In experiments on FeRh (Pm-3m), the volume is 13.41 Å³/atom (diffraction). At the AM05 level, B2 iron rhodium in Pm3̄m, #221 shows a volume per atom of 13 Å^3/atom.
According to vdW-DF, B2NP in P-6m2 (at 4.5 GPa) has a volume per atom of 13 Å^3/atom.
At the GFN1-xTB (tight binding) level, GeSi₂ in Cm, #8 (at a pressure of 6 GPa) shows a volume per atom of 21 Å^3/atom.
At the PBE level, La₄N₃F₃ in P2/m, #10 (biaxial ε_∥ = -1.5%, (001) plane) shows a volume per atom of 18 Å^3/atom.
Measurements on unstrained Cu2HgI4 (I-42m) find a volume of 32.45 Å³/atom (diffraction). At the r²SCAN level, β-Cu2HgI4 in I-42m (+1.2% biaxial strain in the (100) plane) shows a volume per atom of 34 Å^3/atom.
At the PBE+D3(BJ) level, Mo4S3Se5 in Cm shows a volume per atom of 19 Å^3/atom.
At the PBE level, aluminum diboride in P6/mmm, #191 (biaxial ε_∥ = -3%, (0001) plane) shows a volume per atom of 8 Å^3/atom.
Measurements on Cu2SnS3 (Cc) find a volume of 20.11 Å³/atom (diffraction). At the r²SCAN level, dicopper tin trisulfide in Cc, #9 shows a volume per atom of 20 Å^3/atom.
In the lab, unstrained CoSbS (Pmn21) shows a volume of 17.15 Å³/atom (diffraction). According to r²SCAN, costibite (cobalt antimony sulfide) (biaxial ε_∥ = -3%, (100) plane) has a volume per atom of 16 Å^3/atom.
Experiment gives SiO2 (P3221) at ambient pressure a volume of 12.58 Å³/atom (298 K, diffraction). At the PBEsol level, alpha-quartz silica (at a pressure of 20 GPa) shows a volume per atom of 10 Å^3/atom.
At the LDA level, ordered W₀.₅Mo₀.₅Se₂ in P2₁/m, #11 (+1.2% [100] uniaxial strain) shows a volume per atom of 20 Å^3/atom.
According to WC, tantalum phosphide in I4₁md, #109 has a volume per atom of 16 Å^3/atom.
According to PET-OMat-S (machine-learned potential), HfTi₂Si₂ in I4/mmm, #139 (biaxial ε_∥ = -1.2%, (110) plane) has a volume per atom of 16 Å^3/atom.
According to PBEsol, ordered Mg₀.₇₅Zn₀.₂₅O in R3̄m, #166 has a volume per atom of 10 Å^3/atom.
At the PBE level, Hf2Zr2NbN5 in I4/mmm (-1% biaxial strain in the (110) plane) shows a volume per atom of 11 Å^3/atom.
At the MACE-MPA-0 (machine-learned potential) level, YInGa₂O₆ in R3, #146 shows a volume per atom of 12 Å^3/atom.